First-principles data

Crystal	Symmetry	Case	Method	Remark	Result	observed
PuZnGa	Imma	-	GGA-PBEsol	-	calculated E_gap 0.00 eV	-
KNa2P	Pmmn	neutral He interstitial, simulation box of 32 atoms	r²SCAN	-	largest displacement of a host atom 0.121 Å	-
Rh3Cu5	R-3m	-	r²SCAN	-	DOS within ~0.4 eV of EF 0.878 states/eV per atom	-
TiTaMo2	Cmcm	(001) slab, thickness t = 9.0 Å	DFT-LDA	-	DOS within ~0.2 eV of EF 1.011 states/eV per atom	-
Y3AlN	Pm-3m	Co substituting for Al, 1 in 7	r2SCAN+rVV10	-	DOS within ~0.4 eV of EF 0.396 states/eV per atom; electron spin polarization in an energy window around EF -3.21 %; total magnetization of the cell 1.573 Bohr magnetons; maximum site-projected spin moment 2.086 Bohr magnetons	-
YSc2Hf3C3N3	Cm	-	GGA-PBEsol	-	V/N 12.3 Å^3/atom	-
CsAlTe2	I4/mcm	(100) slab, thickness t = 13.4 Å	LAK	doubtful: it includes the strain energy of another functional's geometry	surface formation energy 0.22 J/m2	-
rhombohedral perovskite LaGaO3	-	Mo substitutional on Ga, sublattice concentration 1/8	vdW-DF2	-	calculated widest gap in the density of states around EF 2.306 eV; calculated E_gap (HOMO-LUMO) 1.155 eV	undoped LaGaO3 (Pnma): band gap 4.4 eV
Fe2PtNi	R-3m	(11-20) slab, thickness t = 7.8 Å	HSE12s	-	DOS within ~0.2 eV of EF 0.244 states/eV per atom; electron spin polarization in an energy window around EF -13.74 %; maximum site-projected spin moment 3.506 Bohr magnetons	-
K2NiO2	I4/mmm	-	HSE	-	E_f -1.32 eV atom⁻¹	-
Pd5Sn	Cmmm	neutral Sn-on-Pd antisite defect (site 1 of 3), supercell size: 36 atoms, chemical potential limit: Pd-rich	MS-PBEl	doubtful: it includes the strain energy of another functional's geometry	E_f 1.60 eV	-
Ir7Pt	Fm-3m	neutral O interstitial, supercell size: 32 atoms, chemical potential limit: Pt-rich	OFR2	doubtful: it includes the strain energy of another functional's geometry	E_f 2.46 eV	-
Rb2NiBr5	I4mm	-	MACE-MPA-0 (machine-learned potential)	-	bulk modulus 9 GPa	-
Nb2W2Ge3Si5	Pmm2	Bi substitutional on Ge (site 2 of 3), sublattice concentration 1/6	GGA-PBEsol	-	DOS within ~0.4 eV of EF 0.284 states/eV per atom	-
ScRhAs	P31m	Si substitutional on As (next to 6 Rh and 3 Sc), sublattice concentration 1/9	r²SCAN	-	substitutional energy -0.72 eV	-
W	Pm-3n	-	r2SCAN+D3(BJ)	-	calculated E_gap 0.00 eV	band gap 0 eV (β, a metal, no gap)